Simulation summary

| Crystal | Symmetry | Case | Theory | Remark | Result | expt. |
|---|---|---|---|---|---|---|
| SnCO<sub>4</sub> | Cc, #9 | - | PBE | doubtful: it includes the strain energy of another functional's geometry | formation energy from the elements -1.11 eV per atom | - |
| 2H-tungsten disulfide | - | +3% biaxial strain in the (0001) plane, other dimensions held | rVV10 | without LO-TO splitting | highest-frequency Γ mode without LO–TO splitting 401 cm^-1 | WS2 (P63/mmc): highest zone-centre phonon = 438 cm⁻¹ (at 300 K, by infrared reflectance, on a pressed pellet) |
| NbWO<sub>4</sub> | Cmmm, #65 | -1.5% uniaxial strain along [100] | PET-OMAD-S (machine-learned potential) | - | mean atomic volume 11.2 Å3/atom | - |
| ordered Mg<sub>0.25</sub>Cd<sub>0.25</sub>Zn<sub>0.5</sub>O | P3m1, #156 | - | PBE | - | direction-averaged hole mass m<sub>h</sub> (harmonic mean) 0.533 m_0; modulus of rigidity (Hill average) 32.61 GPa; Hill-averaged Young's modulus 89.18 GPa; c<sub>11</sub> 156.0 GPa; c<sub>12</sub> 87.60 GPa | - |
| Ta<sub>3</sub>VO<sub>10</sub> | Pm, #6 | +2.4% biaxial strain in the (001) plane | LDA | - | a-axis length 3.940 Å; unit-cell edge length b 3.843 Å; length of lattice vector c 12.38 Å; mass density 6.677 g/cm³; avg. NN distance r<sub>NN</sub> 1.838 Å; shortest Ta nearest-neighbour distance 1.820 Å | - |
| ordered Sr<sub>0.5</sub>Ca<sub>0.5</sub>HfO<sub>3</sub> | P4/mmm, #123 | at 8 GPa | HSE06@PBE | - | calculated direct band gap 5.763 eV | - |
| ordered Mg<sub>0.5</sub>Zn<sub>0.5</sub>O | P-4m2, #115 | +1% biaxial strain in the (001) plane | LDA | - | mean atomic volume 11.4 Å3/atom | - |
| Nd₂AlGaO₆ | R3̄ | biaxial ε∥ = -1.5%, (0001) plane | PW91 | - | calculated VBM–CBM gap 0.00 eV | - |
| NaBi2 | Fd-3m | - | PET-OMAD-S (machine-learned potential) | without LO-TO splitting | highest-frequency Γ mode without LO–TO splitting 116 cm^-1 | - |
| GaScAl<sub>2</sub>O<sub>6</sub> | R3, #146 | -0.75% biaxial strain in the (0001) plane | LDA | - | calculated direct band gap 4.820 eV | - |
| sodium bismuthate (NaBiO<sub>3</sub>) | C2/m, #12 | - | PBEsol | - | polycrystalline transverse sound velocity 1.977 km/s; Debye characteristic temperature from elastic data 265.5 K | - |
| cubic tungsten trioxide | - | -2.4% uniaxial strain along [111] | PBEsol | - | energy relative to the unstrained structure 4.788 meV per atom; uniaxial stress (tension positive) -4.415 GPa | - |